WMoSe<sub>4</sub> (Cm, no. 8); r²SCAN+D3(BJ); volume 20.5 A^3/atom
hcp ruthenium metal; DFT (PBEsol); volume 13.3 A^3/atom [expt.: volume = 13.57 Å³/atom (diffraction)]
Sb<sub>2</sub>Se<sub>2</sub>Te (R-3m, no. 166); SevenNet-l3i5+D3(BJ) (machine-learned potential); volume 27.6 A^3/atom [expt.: Sb2Se2Te (R3m): volume = 28.79 Å³/atom (diffraction)]
Ga3Al2As5 (Cm); DFT (LDA); volume 22.3 A^3/atom
Ta<sub>3</sub>Nb<sub>3</sub>C<sub>4</sub>N<sub>2</sub> (Pm, no. 6); DFT (r2SCAN); volume 12.0 A^3/atom
WMoC2 (P-6m2); PET-MAD-S 1.6 (machine-learned potential); volume 10.5 A^3/atom
TiMoN (Imma, no. 74); DFT (PBEsol); volume 11.8 A^3/atom
TlGaSeTe (R3m, no. 160); PBE+D3(BJ); volume 29.9 A^3/atom
Fe<sub>2</sub>Co<sub>3</sub> (I4/mmm, no. 139); DFT (PBE); volume 11.4 A^3/atom
zinc-blende SnGe; PET-MAD-S 1.6 (machine-learned potential); volume 29.1 A^3/atom
K2AlF5 (P4/mmm); DFT (r2SCAN); volume 16.0 A^3/atom [expt.: volume = 16.45 Å³/atom (diffraction)]
HfSn<sub>2</sub>Se<sub>6</sub> (C2/m, no. 12); MACE-MPA-0+D3(BJ) (machine-learned potential); volume 25.3 A^3/atom
Hg2STe (R3m); SevenNet-0 (machine-learned potential); volume 32.0 A^3/atom
Ge<sub>3</sub>Sn<sub>5</sub> (Cm, no. 8); GFN1-xTB (tight binding); volume 29.6 A^3/atom
rhombohedral LaGaO3 (R-3c); revPBE; volume 12.5 A^3/atom [expt.: volume = 11.91 Å³/atom (diffraction)]
AlInGa₄N₆ (Cmm2, No. 35); rVV10; volume 11.6 A^3/atom
TaNbTe<sub>8</sub> (P422, no. 89); SevenNet-0 (machine-learned potential); volume 30.6 A^3/atom
beta-indium monoselenide; DFT (LDA); volume 28.1 A^3/atom
CoNiB (Ima2, no. 46); MACE-MPA-0 (machine-learned potential); volume 8.7 A^3/atom
Sn<sub>3</sub>PtSe<sub>8</sub> (R-3m, no. 166); DFT (PBEsol); volume 25.7 A^3/atom
MnP-type palladium monogermanide (Pnma, no. 62); DFT (PBE); volume 16.6 A^3/atom [expt.: volume = 15.75 Å³/atom (diffraction)]
CuSeS (Pmn2<sub>1</sub>, no. 31); DFT (PBE); volume 18.3 A^3/atom
SiGe (Pmma, no. 51); PET-OMat-S (machine-learned potential); volume 21.9 A^3/atom
monoclinic aluminium niobate (C2/m, no. 12); SevenNet-0 (machine-learned potential); volume 12.2 A^3/atom
SnSi<sub>2</sub>Ge<sub>3</sub> (Cm, no. 8); PET-OMat-S (machine-learned potential); volume 24.3 A^3/atom
tungsten difluoride dioxide (Pmc2<sub>1</sub>, no. 26); rev-vdW-DF2; volume 19.5 A^3/atom
Bi<sub>2</sub>S<sub>2</sub>Se (P2/m, no. 10); optB88-vdW; volume 27.6 A^3/atom
Y<sub>2</sub>Bi<sub>3</sub>SbO<sub>8</sub>Br<sub>2</sub> (I4mm, no. 107); MACE-MPA-0+D3(BJ) (machine-learned potential); volume 16.9 A^3/atom
HfTiO4 (P321); DFT (PBEsol); volume 25.9 A^3/atom
Hg4SeTe3 (Fmm2); r²SCAN+D3(BJ); volume 33.4 A^3/atom
Li3Cl2Br (I4/mmm); r²SCAN+D3(BJ); volume 17.6 A^3/atom
Cd<sub>2</sub>HgZn<sub>5</sub>S<sub>8</sub> (Pm, no. 6); PBE+D3(BJ); volume 21.4 A^3/atom